DFT results

With PBE, we obtain for CoNiAsP [P-3m1, #164] (4/4 superlattice) an E_form of -0.34 eV/atom. Calculations on NiPdGeSi [Pm, #6] (2/2 superlattice) with r2SCAN (remark: doubtful: it includes the strain energy of another functional's geometry) yield an E_form of -0.38 eV/atom. Calculations on the palladium platinum silicide PdPtSi2 [P2_1/m, #11] (1/1 superlattice) with PBEsol yield an E_form of -0.70 eV/atom. With PBE, we obtain for Mg2TeSe [P4/nmm, #129] (4/4 superlattice) an E_form of -1.00 eV/atom. With PBEsol, we obtain for the scandium indium gallium oxide ScInGa2O6 [R3, #146] (1/1 superlattice) an E_form of -2.27 eV/atom. With PET-OMAD-S (machine-learned potential), we obtain for HfNbCN [P3m1, #156] an E_form of -1.20 eV/atom. Calculations on a sheet of MoSeTe with r2SCAN (remark: doubtful: it includes the strain energy of another functional's geometry) yield an E_form of -0.47 eV/atom. With SevenNet-0 (machine-learned potential), we obtain for BaPbHfSnO6 [P4mm, #99] (1/1 superlattice) an E_form of -2.42 eV/atom. Calculations on the lanthanum scandium tantalum oxide LaScTa2O8 [I-4, #82] with SevenNet-l3i5 (machine-learned potential) yield an E_form of -3.14 eV/atom. With PBE, we obtain for the barium tantalum tin oxide Ba2TaSnO6 [R-3m, #166] (2/2 superlattice) (remark: doubtful: it includes the strain energy of another functional's geometry) an E_form of -2.64 eV/atom. Experiment gives Ti2Ga (P63/mmc) a formation enthalpy of -117 kJ/mol (powder, 298 K, direct synthesis calorimetry). With MACE-MPA-0 (machine-learned potential), we obtain for intermetallic Ti2Ga [P6_3/mmc, #194] an E_form of -0.42 eV/atom. Calculations on Zr4S4SeTe3 [Cm, #8] with r2SCAN (remark: doubtful: it includes the strain energy of another functional's geometry) yield an E_form of -1.46 eV/atom. Calculations on LiSbSe2 [Pmmn, #59] with PBE yield an E_form of -0.63 eV/atom. Calculations on the scandium yttrium gallium nitride ScY2GaN4 [R-3m, #166] with PBEsol yield an E_form of -1.40 eV/atom. Calculations on Zn2GeSe2S2 [Fmm2] (1 + 1 superlattice) with LDA yield an E_form of -0.57 eV/atom. Calculations on NbMoCSi [P3m1] with LDA (remark: doubtful: it includes the strain energy of another functional's geometry) yield an E_form of -0.24 eV/atom. With PBE, we obtain for Hf2Zr2H7O [Cmm2, #35] (1/1 superlattice) an E_form of -0.85 eV/atom. In the lab, NiS (R3m) shows a formation enthalpy of -82 kJ/mol, or -0.425 eV/atom (millerite, 298.15 K). Calculations on millerite (NiS) with PBEsol yield an E_form of -0.47 eV/atom. Calculations on chalcopyrite-type ZnSnSb2 with r2SCAN yield an E_form of -0.11 eV/atom. Calculations on MoWO6 [P4mm] (1 + 1 superlattice) with LDA (remark: doubtful: it includes the strain energy of another functional's geometry) yield an E_form of -2.35 eV/atom. With PET-OMAD-S (machine-learned potential), we obtain for Pb2GeSn [P3m1, #156] an E_form of 0.21 eV/atom. Calculations on the lanthanum yttrium aluminum oxide LaY2AlO6 [R3, #146] with SevenNet-0 (machine-learned potential) yield an E_form of -3.28 eV/atom. With MACE-MPA-0 (machine-learned potential), we obtain for Bi4O4TeS [P4/nmm, #129] (2/2 superlattice) an E_form of -1.06 eV/atom. With r2SCAN, we obtain for NaLiSe2 [P63/mmc] (remark: doubtful: it includes the strain energy of another functional's geometry) an E_form of -0.96 eV/atom.